| compound | space group | case | functional | remark | result | experimental value |
|---|---|---|---|---|---|---|
| CoPtNi | - | (001)-oriented film, about 13 Å thick ({0001} on the underlying hexagonal axes), with Au for the outermost Pt | PBEsol | - | magnetization M 0.90 μ_B/atom | - |
| Si3C | R3m, No. 160 | Al incorporated on the Si sublattice (next to 3 C), 1 in 21 | PBEsol | - | energy of substitution -1.10 eV | - |
| HfNbO4 | Pc, No. 7 | - | PBE | doubtful: the average over energy may be far from the value at the Fermi level itself, and can even change the other way | near-Fermi-level density of states (DOS, window half-width ≈ 0.4 eV) 0.404 states/eV per atom | - |
| thorium (Th) | Fm-3m, No. 225 | - | r2SCAN | - | atomic volume 31.9 Å3/atom | volume 32.86 Å³/atom (diffraction) |
| ordered SnS0.5Se1.5 | Pm, No. 6 | 2D slab, 1 layer | PBE+D3(BJ) | - | average nearest-neighbour interatomic distance 2.659 Å; thickness between the outermost atoms 3.230 Å; a 3.781 Å; cell length b 6.539 Å | - |
| scandia (Sc2O3) | R-3c, No. 167 | Pb incorporated on the Sc sublattice, 25% Pb | r2SCAN | - | total spin moment m_s of the cell 0.997 μB; largest local magnetic moment (spin contribution) 0.182 μB | - |
| Ni2AsBi(11-20) slab | P-6m2, No. 187 | 7.6 Å film | PBE+rVV10L | - | work function Φ 4.56 eV | - |
| orthorhombic vanadium(V) oxide(0 1 0) slab | Pmmn, No. 59 | 11.5 Å film | PBEsol | - | average nearest-neighbour interatomic distance 1.691 Å; extent of the slab's atomic coordinates along the surface normal 10.14 Å; separation of the closest pair of atoms 1.578 Å | - |
| Ga4Se3S | P3m1 | - | PBE+D3(BJ) | - | a 3.736 Å; cell length c 15.84 Å | - |
| ZnCdTi3O8 | R3m | - | MACE-MPA-0 (machine-learned potential) | - | enthalpy of formation -2.56 eV per atom | - |
| SnPtTe4 | - | (110) film, about 11 Å thick ({100} on the underlying cubic axes) | PBEsol | - | electron affinity (EA) 4.79 eV | - |
| TiMoSe4 | P-6m2, No. 187 | S incorporated on the Se sublattice (next to 3 Mo), 1 in 16 | rev-vdW-DF2 | - | near-Fermi-level density of states (DOS, window half-width ≈ 0.4 eV) 0.274 states/eV per atom | - |
| TaSi3C4 | P3m1, No. 156 | neutral Ta antisite on the Si site (site 1 of 3), 32-atom cell | PBE | - | average outward movement of the atoms coordinating the defect site 0.113 Å; largest atomic shift in the host crystal 0.122 Å | - |
| alpha-quartz silicon dioxide(0001) slab | - | 11.0 Å film | HSE06@PBE | - | calculated E_g (direct) 5.585 eV | bulk SiO2 (P42/mnm): optical gap 8.75 eV (single crystal, 290 K, optical absorption threshold) |
| trigonal antimony triiodide | - | - | PET-OMat-S+D3(BJ) (machine-learned potential) | - | enthalpy of formation -0.68 eV per atom | formation enthalpy -100.5 kJ/mol (298 K) |
| ordered GaP0.5As0.5(11-20) slab | P3m1, No. 156 | 5.9 Å film | HSE06@PBE | - | electron affinity (EA) 4.31 eV | - |
| chalcopyrite silver aluminium selenide | - | neutral Se self-interstitial, 32-atom cell, from the pure elements | PET-OMat-S (machine-learned potential) | - | E_form 1.62 eV | - |
| GaAlNAs | Pmm2, No. 25 | - | MS2 | - | near-Fermi-level density of states (DOS, window half-width ≈ 0.4 eV) 0.135 states/eV per atom | - |
| PtTe(10-11) slab | R-3m, No. 166 | 10.1 Å film | PBE | - | work function Φ 4.70 eV | - |
| TlW6O18 | P6mm, No. 183 | Mn incorporated on the W sublattice (site 1 of 2), 1 in 6 | PBEsol | - | near-Fermi-level density of states (DOS, window half-width ≈ 0.4 eV) 0.129 states/eV per atom; DOS spin polarization near E_F 93.90 %; total spin moment m_s of the cell 2.001 μB; largest local magnetic moment (spin contribution) 1.665 μB | - |
| SiSn | R-3m | (0001) surface, 6.9 Å film, hydrogen-capped | PBE+D3 | - | electron affinity (EA) 3.70 eV | - |
| BaSr3F4Cl4 | I4mm | - | PBE | - | one-third of the trace of the high-frequency dielectric tensor 2.882; n_avg (long-wavelength limit, mean over directions) 1.698; optical anisotropy Δn (n_e − n_o) -0.016 | - |
| ScIn6GaO12 | R3, No. 146 | - | MACE-MPA-0 (machine-learned potential) | - | atomic volume 12.7 Å3/atom | - |
| MgLa2TiO6 | P21/c | (010) surface, 8.5 Å film | LDA | - | ionization potential 6.07 eV | - |
| NiCuAl(11-20) slab | P3m1, No. 156 | 4.0 Å film | PBE | - | near-Fermi-level density of states (DOS, window half-width ≈ 0.2 eV) 0.993 states/eV per atom | - |
| ScAgSn | P31m, No. 157 | neutral Sc antisite on the Sn site (next to 6 Ag and 3 Sc), 27-atom cell | r2SCAN | - | average outward movement of the atoms coordinating the defect site -0.012 Å; largest atomic shift in the host crystal 0.081 Å | - |
| CoNi2Si6(1 0 0) slab | I4/mmm, No. 139 | 3.8 Å film | LDA | - | work function Φ 4.78 eV | - |
| ZnAl2O4 spinel | Fd-3m | neutral O vacancy, 28-atom cell, from the pure elements | PBEsol | - | E_form 5.84 eV | - |
| HfZr5N6O3 | Cm, No. 8 | - | PBEsol | - | density 7.146 g/cc; average nearest-neighbour interatomic distance 2.121 Å; a 13.41 Å; cell length b 3.292 Å; cell length c 8.188 Å; cell angle beta (conventional cell) 99.75 deg | - |
| ordered W0.75Mo0.25S2 | P-6m2, No. 187 | neutral vacant W site (site 1 of 2), 48-atom cell, from the pure elements | PBE+D3(BJ) | - | E_form 6.43 eV | - |
| 1T-Nb2CS2 | - | - | PBE+D3(BJ) | - | near-Fermi-level density of states (DOS, window half-width ≈ 0.2 eV) 0.262 states/eV per atom | - |
| ordered MgSe0.5S0.5 | Cm, No. 8 | - | PBEsol | - | enthalpy of formation -1.32 eV per atom | - |